Calculations on the magnesium platinum arsenide MgPtAs2 (space group R3m) with PBE yield a density of electronic states g(E) within roughly 0.2 eV on either side of the Fermi level of 0.586 states/eV per atom and an average Fermi velocity of 4.578 10⁵ m/s.

With PBE, we obtain for the indium gallium scandium nitride InGaSc2N4 (space group P-42m) (at the lattice parameters of InGaAl2N4) a wavenumber of the lowest-lying optical phonon at the Brillouin zone centre (negative if imaginary) of 117.9 cm⁻¹.

Calculations on the bismuth arsenide BiAs (space group R3m) with PBEsol yield a Voigt–Reuss–Hill shear modulus of 26.99 GPa, a VRH Young's modulus of 68.56 GPa, an elastic stiffness c11 of 114.5 GPa, an elastic stiffness c12 of 32.09 GPa, an elastic stiffness c13 of 30.63 GPa and an elastic stiffness c33 of 56.99 GPa.

With PBE, we obtain for intermetallic NaZn4Bi2 (space group R-3m) a density of electronic states g(E) within roughly 0.2 eV on either side of the Fermi level of 0.289 states/eV per atom.

With LDA, we obtain for the tungsten molybdenum oxide WMoO6 (space group Imma) (uniaxial [001] strain of +1.2%) an E(ε) − E(0) of 0.876 meV per atom and an axial stress under uniaxial loading (tensile positive) of 2.117 GPa.

With PET-MAD-S 1.6 (machine-learned potential), we obtain for D019 AlTi3 (shear strain of +3.6% between the [0001] and [1-100] directions) (remark: without LO-TO splitting) a highest Γ-point phonon frequency of 312 cm⁻¹.

Calculations on Si5Ge2Sn3 (space group Cm) (+2% (001) biaxial strain) with PBEsol (remark: doubtful: the k-mesh, or the interpolation on it, may be too coarse) yield a density of electronic states g(E) within roughly 0.2 eV on either side of the Fermi level of 0.075 states/eV per atom.

With EAM (force field), we obtain for hcp Ag (space group P6_3/mmc) (-1.5% (0001) biaxial strain) an E(ε) − E(0) of 5.047 meV per atom and an average in-plane stress (tensile positive) of -3.281 GPa.

With PBEsol, we obtain for the vanadium aluminum oxide VAlO3 (space group R32) (+1.5% (0001) biaxial strain) an atomic volume of 9.4 Å3/atom.

With PBE, we obtain for TiSi3C4 (space group P3m1) (+1.6% (0001) biaxial strain) an E(ε) − E(0) of 7.985 meV per atom and an average in-plane stress (tensile positive) of 7.131 GPa.

Calculations on chalcopyrite GaLiTe2 with PBE+D3 yield an elastic stiffness c13 of 29.83 GPa, an elastic stiffness c33 of 48.43 GPa, an elastic stiffness c44 of 22.59 GPa, a Poisson's ratio (Hill) of 0.306, a speed of sound (longitudinal, polycrystalline) of 3.487 km s⁻¹ and a shear sound speed (polycrystalline) of 1.845 km s⁻¹.

With PBEsol, we obtain for intermetallic Mo2Ni3Ag3 (space group Pm) (shear strain of +4.5% between the [010] and [100] directions) a nearest-neighbor distance averaged over all atoms of 2.511 Å, a shortest Ag–neighbor distance in the first coordination shell of 2.576 Å and a longest center-to-vertex distance in the Ag coordination polyhedron of 2.931 Å.

With SevenNet-0 (machine-learned potential), we obtain for intermetallic Mn2Co3Ni3 (space group P4mm) a Voigt–Reuss–Hill shear modulus of 48.39 GPa, a VRH Young's modulus of 126.0 GPa, an elastic stiffness c11 of 159.9 GPa, an elastic stiffness c12 of 95.05 GPa, an elastic stiffness c13 of 82.37 GPa and an elastic stiffness c33 of 127.4 GPa.

With PBE+U, we obtain for the gadolinium iron germanide GdFe9Ge2 (space group I4_1/amd) a ΔH_f of -0.11 eV per atom.

Calculations on Si2GeSn (space group R3m) (uniaxial [11-20] strain of -0.5%) with r²SCAN yield an atomic volume of 24.1 Å3/atom.

Calculations on WC-type NbN (space group P-6m2) (+0.75% biaxial strain in the (0001) plane) with PBEsol yield a density of electronic states g(E) within roughly 0.2 eV on either side of the Fermi level of 0.124 states/eV per atom, an E(ε) − E(0) of 2.665 meV per atom and an average in-plane stress (tensile positive) of 5.602 GPa.

With PBE, we obtain for the cobalt nickel silicide CoNi3Si8 (space group Cmmm) (uniaxial [001] strain of +1.5%) a density of electronic states g(E) within roughly 0.4 eV on either side of the Fermi level of 0.218 states/eV per atom, an E(ε) − E(0) of 1.737 meV per atom and an axial stress under uniaxial loading (tensile positive) of 2.746 GPa.

With vdW-DF-cx, we obtain for intermetallic Fe3Co3Pt2 (space group Pmmm) a theoretical energy band gap of 0.00 eV.

With PBE, we obtain for Sn8SiC (space group Imm2) a density ρ of 5.430 g/cc, a nearest-neighbor distance averaged over all atoms of 2.644 Å, a unit-cell edge length a of 4.354 Å, a cell parameter along the b axis of 4.364 Å, a length of lattice vector c of 31.86 Å and an average of the 4 shortest interatomic distances from the Sn site of 2.754 Å.

With PBEsol, we obtain for the lanthanum platinum silicide LaPt2Si2 (space group P4/nmm) an atomic volume of 17.9 Å3/atom.

When Ag2PdO2 (Immm) is measured, the volume is 13.56 Å³/atom (diffraction). With PW91, we obtain for the silver palladium oxide Ag2PdO2 (space group Immm) an atomic volume of 14.2 Å3/atom.

With PET-MAD-S 1.6 (machine-learned potential), we obtain for Sn7Ge2Si7 (space group P3m1) (under 2 GPa pressure) an atomic volume of 25.8 Å3/atom.

Calculations on ZrHf2GeO8 (space group Amm2) with LDA yield an atomic volume of 10.5 Å3/atom.

Calculations on wurtzite MgTe (space group P63mc) (+2.4% uniaxial strain along [0001], other dimensions held) with PBE yield a wavenumber of the lowest-lying optical phonon at the Brillouin zone centre (negative if imaginary) of 41.42 cm⁻¹, an average ε_∞ of 5.541, a zero-frequency electronic refractive index (directional average) of 2.354 and an optical anisotropy Δn (n_e − n_o) of 0.028.

With PBEsol, we obtain for Rb2PdBr4 (space group P4/mmm) a density ρ of 3.898 g/cc, a nearest-neighbor distance averaged over all atoms of 2.737 Å, a unit-cell edge length a of 7.488 Å, a length of lattice vector c of 4.536 Å and an average of the 8 shortest interatomic distances from the Rb site of 3.492 Å.

With revPBE, we obtain for La2NiLiSb4 (space group P-4m2) (+2% biaxial strain in the (100) plane, other dimensions held) a density of electronic states g(E) within roughly 0.2 eV on either side of the Fermi level of 0.446 states/eV per atom.

In the lab, MgTiO3 (R-3) shows a band gap of 3.7 eV (298 K). Calculations on geikielite (MgTiO3) (space group R-3) with HSE03 yield a theoretical E_g (direct) of 5.059 eV.

Calculations on the mercury copper arsenide HgCuAs (space group P4/nmm) (under 1.5 GPa pressure) with r²SCAN yield a density of electronic states g(E) within roughly 0.2 eV on either side of the Fermi level of 0.317 states/eV per atom.

With PET-OMat-S (machine-learned potential), we obtain for AlIn7P3Sb5 (space group P3m1) an atomic volume of 31.8 Å3/atom.

With GFN1-xTB (tight binding), we obtain for Ge4Si (space group R-3m) an atomic volume of 23.9 Å3/atom.

Experiment gives unstrained FeB (Pnma) a band gap of 0 eV (a metal, no gap). With revTPSS, we obtain for the iron boride FeB (space group I4_1/amd) (at the lattice parameters of MoB) a theoretical energy band gap of 0.00 eV.

Calculations on the niobium tungsten sulfide NbW3S8 (space group Pmm2) with GFN1-xTB (tight binding) yield an atomic volume of 16.9 Å3/atom.